DFT results

CaCdOS [#186] by GGA-PBEsol -> Debye temperature from elastic constants 323.3 K
LuAgOSe [#129] by GGA-PBEsol -> ΔH$_f$ -1.91 eV per atom
C$_7$H$_4$Br$_2$O [#4], on the lattice of C7H4Cl2O by DFT-LDA -> calculated band gap E$_g$ 2.24 eV
vanadium cobalt nickel silicide (V$_4$CoNi$_3$Si$_4$) [#25] by GGA-PBEsol -> bulk modulus K 186 GPa
zirconium nickel silicide (ZrNi$_2$Si$_2$) [#139], +2% biaxial strain in the (001) plane, other dimensions held by GGA-PBEsol -> calculated band gap E$_g$ 0.00 eV
Cl [#64] by vdW-DF-cx (remark: without LO-TO splitting) -> ω$_{max}$(Γ) 437 cm-1; vs experiment: highest zone-centre phonon = 540 cm⁻¹ (15 K, Raman spectroscopy)
Mo$_3$Rh$_4$Ir intermetallic [#35] by r²SCAN -> D$_{calc}$ 12.81 g cm⁻³, average nearest-neighbour interatomic distance 2.662 Å, cell length a 5.410 Å, unit-cell edge length b 7.744 Å, unit-cell parameter c 5.519 Å, average nearest-neighbor distance at the 12-coordinate Ir site 2.738 Å
MgZrCoIn intermetallic [#216] by optB86b-vdW -> calculated band gap E$_g$ 0.38 eV
BaPd$_2$ intermetallic [#191] by PET-OMAD-S (machine-learned potential) -> ΔH$_f$ -0.37 eV per atom
C$_{12}$H$_{20}$CoN$_2$O$_{12}$ [#12] by r²SCAN+rVV10 -> V/N 8.9 A^3/atom; vs experiment: volume = 9.18 Å³/atom (293 K, diffraction)
scandium gallium telluride (Sc$_5$GaTe$_4$) [#87], at 2 GPa by HSE -> calculated band gap E$_g$ 0.00 eV
gallium aluminum nitride (GaAl$_4$N$_5$) [#87] by HSE -> V/N 8.4 A^3/atom
Bi$_3$SbSTe$_5$ [#160] by vdW-DF -> electron effective mass m* 0.19 mₑ
ZrTa$_2$Fe$_3$ intermetallic [#123], +1.2% biaxial strain in the (001) plane by GGA-PBEsol -> ε$_{zz}$ (z normal to the (001) plane) -1.286 %
cubic NbC, -1.6% biaxial strain in the (110) plane by MS-PBEl -> electronic density of states near the Fermi level (within about 0.2 eV) 0.344 states/eV per atom, average Fermi velocity 8.488 10⁵ m/s, energy difference ΔE with respect to the unstrained lattice 11.77 meV per atom, average in-plane stress (tensile positive) -10.77 GPa
C14H4Se12 [P-1], on the lattice of C14H4S12 by evGW0@PBEsol -> calculated band gap E$_g$ 1.56 eV